DFT results

## S2 Si1 (space group P63mc)
r²SCAN+rVV10 results
mass per unit volume: 2.79 g/cm3
decomposition energy (negative if stable): 100 meV atom⁻¹
cohesive energy E_c: 4.30 eV/atom
measured: S2 Si1 (Ibam): density = 2020 kg/m³ (298 K), cohesive energy = 4.21 eV per atom (heats of formation)

## Cd1 S4 Zn3 (space group P-43m), neutral vacancy on the Zn sublattice (VZn), zinc chemical potential at its upper limit
r²SCAN+rVV10 results
defect formation enthalpy ΔH_f: 4.6 eV

## infinite-layer CaCuO2
r²SCAN+rVV10 results
shear modulus μ: 78 GPa
Young modulus: 197 GPa

## Ge1 Hg2 P4 Si1 (space group I-4)
r²SCAN+rVV10 results
total magnetic moment per atom: 0.0 μB per atom

## Cd24 Hg7 Pb1 Se32 (space group P-43m)
hybrid DFT (HSE06) results
computed VBM–CBM gap: 0.8 eV

## In1 Sb1 Se1 (space group Pm)
r²SCAN+rVV10 results
energy cost of exfoliation per unit area (ΔE_exf): 15.9 meV/Å^2
exfoliation energy per unit area without the van der Waals term: 4.69 meV/Å^2

## Cd1 Hg2 Mg1 Se4 (space group I-42m), Cu at an interstitial site (Cu_i)
the study of a defect (r²SCAN+rVV10, against HSE06's band edges) results
mid-gap defect formation energy in the most favourable chemical-potential limit: 0.31 eV
formation energy of the interstitial with the Fermi level at midgap, referenced to the pure element: 0.31 eV

## alpha-Si3N4 (space group P31c), interstitial H
DFT (r2SCAN) results
binding energy of a single interstitial H atom: -2.40 eV
excess volume of the cell with one added H atom over the pristine cell: 0.8 Å³
change in total magnetic moment of the cell on adding one H atom: 1 μB

## Bi2OS2 (space group C2/m)
r²SCAN+D4 results
V/N: 24 Å3/atom

## CuCo2S4 (space group Fd-3m)
DFT (r2SCAN) results
computed VBM–CBM gap: 0.0 eV
measured: band gap = 0 eV (a metal, no gap)

## orthorhombic perovskite SrZrO3 (space group Pnma)
hybrid DFT (HSE06) results
total magnetic moment per atom: 0.0 μB per atom

## B1 Mn2 O4 (space group P21/c), (011) surface plane, on: cation
r²SCAN+U results
remark: with the H2O split
H2O adsorption energy (ΔE_ads) at a cationic metal or metalloid center: -2.71 eV
relative energy of adsorption ΔE_ad(CO) − ΔE_ad(H2O) at a surface metal or metalloid ion: 2.32 eV

## O1 Sc2 Sn2 Sr2 (space group I4/mmm)
vdW-DF3-opt2 results
formation energy: -1.5 eV/atom

## Al12 Li1 (space group I4/mmm), (110) surface plane
DFT (r2SCAN) results
E_ads(O) from r2SCAN: -1.924 eV

## Al4 Au3 La1 (space group P4/mmm)
DFT (r2SCAN) results
total magnetic moment per atom: 0.0 μB per atom

## alpha-GaAsO4 (space group P3121)
hybrid DFT (HSE06) results
formation energy: -1.6 eV/atom
measured: formation enthalpy = -240.6 kcal/mol (298 K)

## Mg1 O5 Zn4 (space group Cmc21)
DD-RSH-CAM with spin-orbit coupling results
computed excess of the smallest direct bandgap over the fundamental bandgap at the DD-RSH-CAM level: 0.00 eV

## TaRhGa (space group P-62m), (0001) surface
DFT (r2SCAN) results
surface energy: 2.2 J m-2

## CdSn2O5 (space group Cmcm)
hybrid DFT (HSE06) results
computed VBM–CBM gap: 2.1 eV

## Co1 Ga2 Gd1 (space group Cmmm)
BEEF-vdW results
formation energy: -0.5 eV/atom

## Ge7 Si9 (space group P1)
r²SCAN+rVV10 results
total magnetic moment per atom: 0.0 μB per atom

## Ag1 As2 Ga3 Te2 (space group P-4m2)
r²SCAN+rVV10 results
mass per unit volume: 5.73 g/cm3
decomposition energy (negative if stable): 34 meV atom⁻¹
cohesive energy E_c: 3.26 eV/atom

## karrooite (MgTi2O5) (space group Cmcm), As substitutional on Mg (AsMg)
the study of a defect in HSE06 (with r²SCAN's lattice and size correction) results
deepest defect level from the nearest band edge (HSE06): 1.45 eV

## Ba2 Bi1 In1 S5 (space group Cmc21)
hybrid DFT (HSE06) results
computed VBM–CBM gap: 2.3 eV
measured: band gap = 1.55 eV (UV-vis-NIR optical absorption)

## B1 Ru3 Zr1 (space group Pm-3m), (111) surface plane, sites: 2
RPA, on RPBE's structures results
ΔE_ads of CO at the RPA level: -2.10 eV

## Ag1 Lu1 Sn1 (space group P-62m)
DFT (r2SCAN) results
E_surf for the lowest-energy termination of the most easily formed face: 1.03 J m-2

## Be1 N4 Si2 Zn1 (space group Pc), (010) surface plane, against: InP
band alignment (HSE06, as a correction to r²SCAN+rVV10) results
HSE06 conduction band offset relative to InP for the most stable surface: 2.88 eV
hybrid-functional (HSE06) hole barrier ΔE_v from InP for the most stable surface: 1.63 eV
HSE06 min(CBO, VBO) vs. InP: 1.63 eV

## antifluorite Mg2Si
G0W0 with the Wannier-Mott model (from r²SCAN) results
remark: estimated for the indirect exciton, with the direct one at 2.66 eV, and with the binding by the Wannier-Mott model
computed optical band gap (G0W0-BSE): 0.76 eV
measured: band gap = 0.77 eV (extrapolated to 0 K)

## As9 Ga9 S1 Zn1 (space group R3m)
r²SCAN+rVV10 results
B_0: 75 GPa

## Nb3Ni2Si (space group Fd-3m), (110) surface
DFT (r2SCAN) results
remark: on the Ni side of (110), next to Nb
energy barrier for H2O dissociation from the molecularly adsorbed state (r²SCAN): 0.12 eV

## Ba1 Ge7 N10 (space group Pc)
DFT (r2SCAN) results
mass per unit volume: 5.21 g/cm3
decomposition energy (negative if stable): 29 meV atom⁻¹
cohesive energy E_c: 4.57 eV/atom

## As24 Cd11 W1 (space group C222)
r²SCAN+rVV10 results
remark: the magnetic order is undecided
maximum local magnetic moment: 1.07 μB
saturation magnetisation μ_0M_s: 0.03 T
magnitude of the spin polarisation P at the Fermi energy: 85 %
ferromagnetic stabilization energy relative to the lowest competing magnetic order: 0.0 meV per magnetic atom